compound  space group  case  functional  remark  result  experimental value
RhNiCu3Al5  P4mm  +1% biaxial strain in the (100) plane  HSEsol  doubtful  strain energy per atom 0.425 meV per atom  -
SiBi4Te7  P-3m1, No. 164  +0.75% (0001) biaxial strain  DFT-LDA  -  theoretical band gap E_g 0.41 eV  -
C2H7ClN4O5  P2_1/c, No. 14  under 4 GPa  DFT-LDA  -  theoretical band gap E_g 4.67 eV  -
KPH  P1, No. 1  -  hybrid DFT (HSE06)  doubtful  m_h* (harmonic average over directions) 1.816 mₑ  -
PtTaNbTe6  Cm  +3% biaxial strain in the (001) plane  r2SCAN+rVV10  -  largest Te–ligand distance in the first coordination shell 2.945 angstrom; out-of-plane strain normal to (001) -0.884 %  -
L10 AuCu  P4/mmm, No. 123  -3% (100) biaxial strain  rev-vdW-DF2  -  N(E) within ~0.2 eV of E_F 0.274 states/eV per atom; Fermi-surface average of v_F 11.52 10⁵ m/s; mean in-plane stress σ_∥ (positive = tensile) -1.678 GPa  -
ordered BaAgBiSe1.5S1.5  Pm, No. 6  -  DFT (r2SCAN)  doubtful  m_h* (harmonic average over directions) 1.455 mₑ  -
HgTa2O6  P42/mnm  -3% biaxial strain in the (001) plane  DFT (PBEsol)  -  strain energy per atom 16.71 meV per atom; mean in-plane stress σ_∥ (positive = tensile) -6.694 GPa  -
PbN3I  P2_1/m, No. 11  -  evGW0@PBEsol  -  theoretical minimum direct band gap 3.530 eV; median optical transition energy E_med 5.751 eV  -
silver selenide  Cmcm, No. 63  in the unit cell of Ag2S  B1WC  -  theoretical minimum direct band gap 1.710 eV  unstrained Ag2Se (P212121): band gap = 0.2 eV (polycrystal)
Cd3Sn2S2Te3  R3m, No. 160  -  DFT (r2SCAN)  -  E_f -0.40 eV atom⁻¹  -
FeCo3Pt3  Cm, No. 8  in the unit cell of FeCo3Ni3  hybrid DFT (HSE06)  -  net magnetization 1.37 μB per atom  -